Calculated properties

IrGe in Pnma
functional: r²SCAN
lattice constant a: 5.570 Å
lattice constant b: 3.594 Å
lattice constant c: 6.268 Å
density: 14.02 g/cm³
mean distance to the nearest neighbour: 2.484 Å
shortest distance from Ge to its first shell of neighbours: 2.484 Å
observed: a = 5.605, b = 3.484, c = 6.296 Å (orthorhombic MnP-type, Pnma setting, single crystal X-ray diffraction, on the paper's own axes)

AuIn in Pnma, +2.4% [100] uniaxial strain
functional: r²SCAN
lattice constant a: 7.021 Å
lattice constant b: 3.862 Å
lattice constant c: 6.294 Å
density: 12.13 g/cm³
mean distance to the nearest neighbour: 2.814 Å
shortest distance from Au to its first shell of neighbours: 2.814 Å

MgTiIrGa in F-43m
functional: HSE06
lattice constant a: 6.190 Å
density: 9.357 g/cm³
mean distance to the nearest neighbour: 2.680 Å

Cs2RbKCd4P4 in C2/m, biaxially strained by +2% in the (010) plane
functional: r²SCAN
lattice constant a: 23.65 Å
lattice constant b: 4.382 Å
lattice constant c: 7.813 Å
density: 4.187 g/cm³
mean distance to the nearest neighbour: 2.957 Å
shortest distance from Cd to its first shell of neighbours: 2.560 Å

CrRuP in Pnma, biaxially strained by +1.6% in the (001) plane
functional: r²SCAN
lattice constant a: 6.275 Å
lattice constant b: 3.834 Å
lattice constant c: 6.823 Å
density: 7.448 g/cm³
mean distance to the nearest neighbour: 2.375 Å
shortest distance from Cr to its first shell of neighbours: 2.538 Å

Nb5Ag2 in I4/mmm, biaxially strained by -2.4% in the (110) plane
functional: r²SCAN
lattice constant a: 3.362 Å
lattice constant c: 21.57 Å
density: 9.276 g/cm³
mean distance to the nearest neighbour: 2.743 Å
shortest distance from Ag to its first shell of neighbours: 2.723 Å
longest distance from Ag to its first shell of neighbours: 3.362 Å

Fe3Co2 in P-3m1, -4.5% biaxial strain in the (0001) plane
functional: PBEsol
lattice constant a: 3.683 Å
lattice constant c: 4.964 Å
density: 8.127 g/cm³
mean distance to the nearest neighbour: 2.300 Å
shortest distance from Fe to its first shell of neighbours: 2.272 Å
longest distance from Fe to its first shell of neighbours: 2.775 Å

Ti2NbVSi4 in Pmmm
functional: r²SCAN
lattice constant a: 3.517 Å
lattice constant b: 4.382 Å
lattice constant c: 7.465 Å
density: 5.080 g/cm³
mean distance to the nearest neighbour: 2.543 Å

ZnSnP14 in Pnma, -3% [010] uniaxial strain
functional: HSE06
lattice constant a: 13.04 Å
lattice constant b: 9.502 Å
lattice constant c: 10.80 Å
density: 3.065 g/cm³
mean distance to the nearest neighbour: 2.223 Å
shortest distance from Zn to its first shell of neighbours: 2.427 Å

CrPt2 in Cmcm
functional: r²SCAN
lattice constant a: 3.767 Å
lattice constant b: 11.96 Å
lattice constant c: 3.966 Å
density: 16.43 g/cm³
mean distance to the nearest neighbour: 2.670 Å

Cu2GaAlSe4 in Aem2
functional: r²SCAN
lattice constant a: 7.919 Å
lattice constant b: 7.935 Å
lattice constant c: 11.12 Å
density: 5.132 g/cm³
mean distance to the nearest neighbour: 2.383 Å
shortest distance from Ga to its first shell of neighbours: 2.398 Å

Sc5In4Ga in P4/mmm
functional: r²SCAN
lattice constant a: 3.207 Å
lattice constant c: 21.03 Å
density: 5.786 g/cm³
mean distance to the nearest neighbour: 3.067 Å

HfTi7O16 in P1
functional: r²SCAN
lattice constant a: 5.192 Å
lattice constant b: 5.494 Å
lattice constant c: 9.280 Å
density: 4.828 g/cm³
mean distance to the nearest neighbour: 1.898 Å
shortest distance from Ti to its first shell of neighbours: 1.853 Å

BaZrAs2 in P63/mmc
functional: r²SCAN
lattice constant a: 4.088 Å
lattice constant c: 14.81 Å
density: 5.861 g/cm³
mean distance to the nearest neighbour: 2.900 Å
shortest distance from As to its first shell of neighbours: 2.787 Å
longest distance from As to its first shell of neighbours: 2.787 Å

LaAgF4 in P4/mmm
functional: PBEsol
lattice constant a: 4.038 Å
lattice constant c: 5.736 Å
density: 5.732 g/cm³
mean distance to the nearest neighbour: 2.434 Å

chalcopyrite MgSiP2 in I-42d
functional: r²SCAN
lattice constant a: 5.722 Å
lattice constant c: 10.19 Å
density: 2.276 g/cm³
mean distance to the nearest neighbour: 2.326 Å
observed: a = 5.718 Å (chalcopyrite, 298 K), density = 2.296 g/cm³ (chalcopyrite, X-ray)

RuPtCoAl3 in P4mm, biaxially strained by -1.5% in the (001) plane
functional: PBEsol
lattice constant a: 2.942 Å
lattice constant c: 8.792 Å
density: 9.513 g/cm³
mean distance to the nearest neighbour: 2.507 Å
shortest distance from Co to its first shell of neighbours: 2.446 Å
longest distance from Co to its first shell of neighbours: 2.942 Å

SnGePb4 in Cm, -1% [010] uniaxial strain
functional: r²SCAN
lattice constant a: 15.71 Å
lattice constant b: 4.653 Å
lattice constant c: 6.768 Å
density: 7.587 g/cm³
mean distance to the nearest neighbour: 2.783 Å
shortest distance from Sn to its first shell of neighbours: 2.656 Å

C18H10Cl2O2S2 in P-1, 4 GPa
functional: HSE06+D3
lattice constant a: 3.567 Å
lattice constant b: 8.399 Å
lattice constant c: 10.85 Å
density: 2.019 g/cm³
mean distance to the nearest neighbour: 1.260 Å
shortest distance from O to its first shell of neighbours: 1.224 Å
observed: C18H10Cl2O2S2 (P-1): a = 3.861, b = 8.825, c = 11.232 Å (single crystal, 130 K, single-crystal X-ray diffraction, on the paper's own axes)

beta-PbO
functional: r²SCAN+rVV10
lattice constant a: 5.922 Å
lattice constant b: 5.503 Å
lattice constant c: 4.721 Å
density: 9.636 g/cm³
mean distance to the nearest neighbour: 2.233 Å
observed: a = 5.876 Å (diffraction, on the paper's own axes), density = 9.6 g/cm³ (β, orthorhombic (massicot))

C10H10Cl4N2Pt in C2/m, 3 GPa
functional: r²SCAN+D3(BJ)
lattice constant a: 9.588 Å
lattice constant b: 11.38 Å
lattice constant c: 6.611 Å
density: 2.971 g/cm³
mean distance to the nearest neighbour: 1.319 Å
shortest distance from Cl to its first shell of neighbours: 2.294 Å
observed: C10H10Cl4N2Pt (C2/m): b = 11.695 Å (single crystal, 173 K, single-crystal X-ray diffraction, on the paper's own axes)

GaAl4BP6 in Cm
functional: r²SCAN
lattice constant a: 19.60 Å
lattice constant b: 3.737 Å
lattice constant c: 6.187 Å
density: 2.743 g/cm³
mean distance to the nearest neighbour: 2.237 Å
β of the conventional cell: 90.10 °

TiCuB in P-3m1, biaxially strained by +1.5% in the (0001) plane
functional: r²SCAN
lattice constant a: 3.031 Å
lattice constant c: 8.886 Å
density: 5.744 g/cm³
mean distance to the nearest neighbour: 2.183 Å
shortest distance from B to its first shell of neighbours: 1.750 Å
longest distance from B to its first shell of neighbours: 1.750 Å

Nb2O5 in P-1, at 4 GPa
functional: HSE06+D3
lattice constant a: 3.699 Å
lattice constant b: 4.850 Å
lattice constant c: 5.437 Å
density: 5.221 g/cm³
mean distance to the nearest neighbour: 1.886 Å
shortest distance from O to its first shell of neighbours: 1.860 Å
observed: Nb2O5 (phase not stated) at ambient pressure: density = 4.6 g/cm³ (given as specific gravity)